{"formula": "KCdSb", "sg": "P4/nmm", "case": "+3% biaxial strain in the (001) plane, other dimensions held", "xc": "WC", "mean in-plane stress, positive in tension [GPa]": 1.781}
{"formula": "Y2MgZrO6", "sg": "P21/c", "case": "on the lattice of Y2CdZrO6", "xc": "GGA-PBEsol", "hole mass (harmonic mean over directions) [m_e]": 1.311}
{"formula": "cubic BaTiO3", "sg": "Pm-3m", "case": "on the lattice of SrTiO3", "experiment": "unstrained BaTiO3 (P4mm): highest zone-centre phonon 515 cm⁻¹ (single crystal, Raman)", "xc": "GGA-PBE", "remark": "without LO-TO splitting", "top optical phonon [cm-1]": 496}
{"formula": "rhombohedral CuBiBr4", "sg": "R-3m", "xc": "GGA-PBE", "remark": "doubtful", "hole mass (harmonic mean over directions) [m_e]": 1.187}
{"formula": "orthorhombic ZrTiSi4", "sg": "Amm2", "case": "-3.6% biaxial strain in the (100) plane", "xc": "DFT-LDA", "density of states within about 0.2 eV of the Fermi level [states/eV per atom]": 0.234, "energy relative to the unstrained cell [meV/atom]": 35.79, "mean in-plane stress, positive in tension [GPa]": -11.09}
{"formula": "Ir3Ge7-type Mo3Sb7", "case": "+1% uniaxial strain along [111]", "xc": "GGA-PBEsol", "computed band gap [eV]": 0.00}
{"formula": "orthorhombic Mo3Fe3Ge2", "sg": "Pmmm", "case": "-1.5% uniaxial strain along [100]", "xc": "GGA-PBE", "longest distance from Mo to its first shell of neighbours [Å]": 2.938, "mean transverse strain [%]": 0.643}
{"formula": "hexagonal CrSi2", "case": "+2% uniaxial strain along [0001]", "experiment": "unstrained CrSi2 (C40 hexagonal, P6222): band gap 0.35 eV (indirect)", "xc": "HSE", "computed band gap [eV]": 1.43}